Simulation summary

WC gives AgPd2PtMg4 in R-3m, no. 166 a cell volume per atom of 16.1 Å³ per atom. r2SCAN predicts that Ir4Nb3HfCa2 in C222, no. 21 has a cell volume per atom of 20.9 Å³ per atom. PBEsol gives UCuAs2 in P4/nmm (+0.5% biaxial strain in the (001) plane) a cell volume per atom of 17.8 Å³ per atom. PBEsol+D3(BJ) gives In2Rb2As2O in C2/m, no. 12 a cell volume per atom of 25.4 Å³ per atom. r2SCAN gives InRhNbLi in F-43m, no. 216 a cell volume per atom of 15.7 Å³ per atom. HSE06 predicts that NbTaSr2N2O4 in I4, no. 79 has a cell volume per atom of 13.3 Å³ per atom. r2SCAN+D3(BJ) predicts that C28H12F4N4O2S2 in P-1, no. 2 (P = 4 GPa) (remark: doubtful: the cell isn't fully relaxed) has a cell volume per atom of 9.3 Å³ per atom. Experimentally, C28H12F4N4O2S2 (P-1) at ambient pressure has a volume of 11.58 Å³/atom (298 K, diffraction). r2SCAN+rVV10 predicts that Hf4NbMoSe6Te6 in P1 has a cell volume per atom of 27.1 Å³ per atom.